First-principles data

Pb₂NiN₂ (Fmmm, orthorhombic) by HSE06 (remark: doubtful) -> calculated band gap 1.13 eV
half-Heusler lithium zinc arsenide (F4̄3m, cubic), uniaxial [110] strain of -2% by SCAN+rVV10 -> calculated band gap 1.10 eV [experiment: unstrained LiZnAs (F-43m): band gap = 1.5 eV (direct)]
Zr₂TiPt₃GeSi₂ (Imm2, orthorhombic) by QSGW -> calculated band gap 1.66 eV
HfZr₂TiO₈ (I4̄2m, tetragonal), +2% (001) biaxial strain by HSEsol -> calculated band gap 5.08 eV
TaRuC (P6̄2m, hexagonal) by r2SCAN -> calculated band gap 0.00 eV
bismuth selenide (R3̄c, rhombohedral) by HISS+SOC -> calculated band gap 0.60 eV [experiment: Bi2Se3 (tetradymite, R-3m): band gap = 0.27 eV (298 K)]
fergusonite lutetium niobate, ε_biax = +2% in the (001) plane, all other strains zero by HSE06 -> calculated band gap 5.38 eV
Fr₂NbSeCl₅ (I4mm, tetragonal), uniaxial [001] strain of +1.5% by HSE06 -> calculated band gap 2.68 eV
K₂AcSbSe₄ (P2/m, monoclinic), using the K₂AcSbTe₄ cell parameters by HSE06 -> calculated band gap 1.51 eV
wurtzite indium phosphide, -0.8% (112̄0) biaxial strain by GLLB-SC -> calculated band gap 1.50 eV [experiment: InP (P63mc): band gap = 1.42 eV (nanostructure, 300 K, photoluminescence)]
aluminum antimonate (P2₁, monoclinic) by SCAN -> calculated band gap 3.62 eV
MgLa2 (C2/c) by LDA -> calculated band gap 0.00 eV